Calculated properties

crystal, space group, case, method, remark, result, measured
anti-K2NiF4-type Sr4P2O, -, (001)-plane biaxial strain: +4.5%, PBE, -, calculated smallest direct gap 1.138 eV, -
Ag6Mg, "I4/mmm, tetragonal", "ε_[100] = +1%, uniaxial", PBEsol, -, lattice constant c 27.39 Å; density 9.416 g/cm³; mean distance to the nearest neighbour 2.852 Å; shortest distance from Mg to its first shell of neighbours 2.858 Å; longest distance from Mg to its first shell of neighbours 2.956 Å; mean transverse strain -0.416 %, -
ordered Ga0.5Al0.5P, "R3m, rhombohedral", -, LDA, -, volume 20.1 Å³/atom, -
RuHfPb2O6, "P4/mmm, tetragonal", -, PBEsol, doubtful; without LO-TO splitting, highest zone-center phonon 738 cm-1, -
In3PdNi2, "Cmmm, orthorhombic", (001)-plane biaxial strain: +3%, r²SCAN, -, longest distance from Pd to its first shell of neighbours 2.787 Å; strain normal to the (001) plane -1.960 %, -
TaSe2, "P6_3/mmc, hexagonal", -, PBE+D3(BJ), -, lattice constant a 3.423 Å; lattice constant c 12.70 Å; density 8.734 g/cm³; mean distance to the nearest neighbour 2.595 Å, "a = 3.42 Å (2H), density = 8.66 g/cm³ (2H)"
BiTiBaNaO6, "F-43m, cubic", under 6 GPa pressure, r²SCAN+D3(BJ)-ATM, -, volume 12.7 Å³/atom, -
ordered GaP0.5As0.5, "P3m1, trigonal", -, B3LYP, -, calculated smallest direct gap 1.717 eV, "GaP0.5As0.5 (alloy, F-43m): smallest direct gap = 2.04 eV (polycrystal, 1e+17 carriers per cm³, 300 K, electroreflectance)"
alpha-quartz SiO2, -, -, PBEsol+D3(BJ), -, calculated smallest direct gap 6.004 eV, "SiO2 (P42/mnm): optical gap = 8.75 eV (single crystal, 290 K, optical absorption threshold)"
ScInN2, R-3m, +3% uniaxial strain along [1-100], PBEsol, -, calculated smallest direct gap 2.212 eV, -
SnSi5C6, Cm, -, PBE, without LO-TO splitting, highest zone-center phonon 843 cm-1, -
MoTi, "R-3m, rhombohedral", -, WC, doubtful: it includes the strain energy of another functional's geometry, formation energy 0.17 eV/atom, -
In2SbAsSeTe5, "Pm, monoclinic", (001)-plane biaxial strain: +2%, PBE+D3(BJ), -, calculated band gap 0.00 eV, -
ordered Sc0.75In0.25N, "Cmmm, orthorhombic", "+2.4% biaxial strain in (001), no Poisson relaxation", PBE, -, electron effective mass 0.31 m_e, -
WCrO6, -, sheet, r²SCAN+rVV10, -, calculated smallest direct gap 1.339 eV, -
AlGaSc2O6, "P-6m2, hexagonal", under 4 GPa pressure, PET-OMAD-S (machine-learned potential), -, volume 10.5 Å³/atom, -
RuSe2, "Pa-3, cubic", -, r²SCAN+D3(BJ)-ATM, -, Poisson's ratio (Hill average) 0.221; longitudinal speed of sound in a polycrystal 6.012 km/s; transverse speed of sound in a polycrystal 3.599 km/s; elastic Debye temperature 456.0 K, -
GaInYN3, "C2/m, monoclinic", -, PBEsol, -, shortest distance from N to its first shell of neighbours 2.139 Å; longest distance from N to its first shell of neighbours 2.521 Å, -
WTiSi4, "Amm2, orthorhombic", -, PBEsol, -, density of states within about 0.2 eV of the Fermi level 0.558 states/eV per atom, -
cubic WCdSr2O6, -, under 2 GPa pressure, PBE, -, calculated band gap 3.03 eV, -
NbZrPb2O6, "P4/mmm, tetragonal", -, TPSS, -, volume 14.1 Å³/atom, -
Ni2In-type InCu2, -, -, LDA, -, density of states within about 0.2 eV of the Fermi level 0.207 states/eV per atom, -
ordered Ga0.5Al0.5N, "P3m1, trigonal", "ε_[0001] = +3%, uniaxial", PBE0, -, calculated smallest direct gap 4.615 eV, -
Nb2TiHfN4, "P2/m, monoclinic", -, PET-MAD-S 1.6 (machine-learned potential), -, lowest optical phonon at the zone centre (negative if imaginary) -234.2 cm⁻¹, -